| Formula | Symmetry | System | Method | Result | experiment |
|---|---|---|---|---|---|
| Al2Ga4N4SbP | Cm, monoclinic | +1.5% isotropic strain within the (100) plane | r2SCAN | a-axis lattice constant 5.969 Å; length of lattice vector b 10.53 Å; lattice constant c 6.077 Å; theoretical density 5.007 g/cm3; mean nearest-neighbour (NN) spacing 2.039 Å; shortest N–neighbor distance in the first coordination shell 1.924 Å | - |
| β1-AlCu3 | - | - | r2SCAN | a-axis lattice constant 5.782 Å; theoretical density 7.477 g/cm3; mean nearest-neighbour (NN) spacing 2.504 Å | a = 5.84 Å (β1, BiF3 type, listed for 300-600 C) |
| cubic sodium antimonide | - | - | r2SCAN | a-axis lattice constant 7.441 Å; theoretical density 3.075 g/cm3; mean nearest-neighbour (NN) spacing 3.222 Å; shortest Sb–neighbor distance in the first coordination shell 3.222 Å; longest Sb bond length in the first coordination shell 3.222 Å | Na3Sb (hexagonal, P63/mmc): density 2.67 g/cm³ (calculated density) |
| PS | C2/c, monoclinic | - | HSE06+D3 | a-axis lattice constant 10.02 Å; length of lattice vector b 9.034 Å; lattice constant c 9.015 Å; theoretical density 2.109 g/cm3; mean nearest-neighbour (NN) spacing 2.096 Å; angle β between the conventional lattice vectors a and c 103.4 deg | a = 9.771, b = 9.047, c = 8.746 Å (X-ray diffraction, on the paper's own axes), density 2.22 g/cm³ (α, 290 K, monoclinic) |
| Ga3InN4 | Amm2, orthorhombic | - | r2SCAN | a-axis lattice constant 3.269 Å; length of lattice vector b 6.558 Å; lattice constant c 9.292 Å; theoretical density 6.336 g/cm3; mean nearest-neighbour (NN) spacing 1.972 Å; shortest In–neighbor distance in the first coordination shell 2.094 Å | - |
| Na2RbH3 | Immm, orthorhombic | - | r2SCAN | a-axis lattice constant 3.875 Å; length of lattice vector b 4.753 Å; lattice constant c 11.95 Å; theoretical density 2.029 g/cm3; mean nearest-neighbour (NN) spacing 2.412 Å; mean bond length at the Rb site for 8-fold coordination 3.094 Å | - |
| kotulskite (PdTe) | P63/mmc | -1.5% uniaxial strain along [0001] | r2SCAN | a-axis lattice constant 4.204 Å; lattice constant c 5.650 Å; theoretical density 8.987 g/cm3; mean nearest-neighbour (NN) spacing 2.808 Å; shortest Pd–neighbor distance in the first coordination shell 2.808 Å; longest Pd bond length in the first coordination shell 2.825 Å | unstrained PdTe (NiAs type, P63/mmc): a = 4.135, c = 5.674 Å; unstrained PdTe (kotulskite, nickeline type, P63/mmc): density 9.18 g/cm³ |
| Al3ZnNi4 | P4/mmm, tetragonal | - | r2SCAN | a-axis lattice constant 2.860 Å; lattice constant c 11.44 Å; theoretical density 6.764 g/cm3; mean nearest-neighbour (NN) spacing 2.468 Å | - |